First-principles data

r2SCAN+D3(BJ)+SOC run on ordered In₀.₆Ga₀.₄As₀.₆Sb₀.₄ (Imm2) (remark: doubtful: it includes the strain energy of another functional's geometry) finished: formation energy per atom = -0.27 eV atom⁻¹
LDA run on NbSn2PtTe8 (P2/m) (remark: doubtful: it includes the strain energy of another functional's geometry) finished: formation energy per atom = -0.18 eV atom⁻¹
MACE-MPA-0 (machine-learned potential) run on Ti5In (Amm2) finished: formation energy per atom = -0.03 eV atom⁻¹
MS0 run on Nb1 Ti1 (Pm-3m) (remark: doubtful: it includes the strain energy of another functional's geometry) finished: formation energy per atom = 0.10 eV atom⁻¹
r²SCAN run on Os1 Ru1 Si1 Ti1 (F-43m) finished: formation energy per atom = -0.85 eV atom⁻¹
PBEsol run on Fe1 Pd1 Pt3 (P-1) finished: formation energy per atom = -0.14 eV atom⁻¹
mBEEF run on Ga6 P5 Sb1 (Cm) (remark: doubtful: it includes the strain energy of another functional's geometry) finished: formation energy per atom = -0.25 eV atom⁻¹
PET-OMAD-S (machine-learned potential) run on Hf3 S2 Se3 Te1 (Cm) (remark: doubtful: it includes the strain energy of another functional's geometry) finished: formation energy per atom = -1.33 eV atom⁻¹
r²SCAN run on ordered In₀.₈Al₀.₂P₀.₆Sb₀.₄ (I-4m2) finished: formation energy per atom = -0.30 eV atom⁻¹
r²SCAN run on Ba2Mg2SiGe (Pmc21) finished: formation energy per atom = -0.51 eV atom⁻¹
MACE-MPA-0 (machine-learned potential) run on Ag2 Cu4 Ni1 (I4mm) finished: formation energy per atom = 0.06 eV atom⁻¹
PET-OMat-S+D3(BJ) (machine-learned potential) run on MgAl2S4 (I-42m) finished: formation energy per atom = -1.27 eV atom⁻¹
LDA run on Fe2 In1 Nb1 (Fm-3m) (remark: doubtful: it includes the strain energy of another functional's geometry) finished: formation energy per atom = -0.11 eV atom⁻¹
PBEsol run on B2 C2 Fe1 Mn3 (Pm) finished: formation energy per atom = -0.13 eV atom⁻¹
HSE06 run on Cd3 S1 Se1 Te1 (Cc) finished: formation energy per atom = -0.70 eV atom⁻¹
LDA run on Ag2 Al7 Y3 (R-3m) (remark: doubtful: it includes the strain energy of another functional's geometry) finished: formation energy per atom = -0.51 eV atom⁻¹
WC run on Y3CuZn2 (P4/mmm) (remark: doubtful: it includes the strain energy of another functional's geometry) finished: formation energy per atom = -0.27 eV atom⁻¹
r²SCAN run on ordered Cd₀.₂Zn₀.₈Se₀.₂Te₀.₈ (R3m) finished: formation energy per atom = -0.58 eV atom⁻¹
HSE06 run on Zn8InGa3Mg4 (P-1) finished: formation energy per atom = 0.00 eV atom⁻¹
PBEsol run on Sr4HfTiO8 (Cmmm) finished: formation energy per atom = -3.22 eV atom⁻¹
PBEsol run on Ba2Sr2O3 (Cmm2) finished: formation energy per atom = -2.21 eV atom⁻¹
HSE06 run on Mg2Sc2Co (I4/mmm) (remark: doubtful: it includes the strain energy of another functional's geometry) finished: formation energy per atom = -0.29 eV atom⁻¹
HSE06 run on ordered In₀.₈Ga₀.₂P₀.₈Sb₀.₂ (Imm2) (remark: doubtful: it includes the strain energy of another functional's geometry) finished: formation energy per atom = -0.29 eV atom⁻¹
PET-OMat-S (machine-learned potential) run on C2 N5 Ti7 (R-3m) finished: formation energy per atom = -1.54 eV atom⁻¹
rev-vdW-DF2 run on In2 Mg1 Ru1 (Cmcm) (remark: doubtful: it includes the strain energy of another functional's geometry) finished: formation energy per atom = -0.04 eV atom⁻¹
r2SCAN+D3(BJ) run on ZnGa2Se2S2 (Pm) (remark: doubtful: it includes the strain energy of another functional's geometry) finished: formation energy per atom = -0.69 eV atom⁻¹
r2SCAN+rVV10 run on BiS2 (C2/m) (remark: doubtful: it includes the strain energy of another functional's geometry) finished: formation energy per atom = -0.43 eV atom⁻¹
PBEsol run on double perovskite MgLa₂ZrO₆ finished: formation energy per atom = -3.38 eV atom⁻¹
HSE06+D3(BJ) run on ordered Al₀.₅Ga₀.₅SI (Pc) finished: formation energy per atom = -1.05 eV atom⁻¹
PET-OMAD-S (machine-learned potential) run on ordered GaAlSTe₁.₅Se₀.₅ (P1) finished: formation energy per atom = -0.54 eV atom⁻¹
r2SCAN+D3(BJ) run on Ti₂N (dititanium nitride) (P-31m) finished: formation energy per atom = -1.45 eV atom⁻¹ [experiment: Ti2N (P42/mnm): formation enthalpy -397.4 kJ/mol (handbook value quoted as experimental)]
PET-MAD-S 1.6 (machine-learned potential) run on ordered PdSe₀.₈₇₅S₀.₁₂₅ (P1) finished: formation energy per atom = -0.40 eV atom⁻¹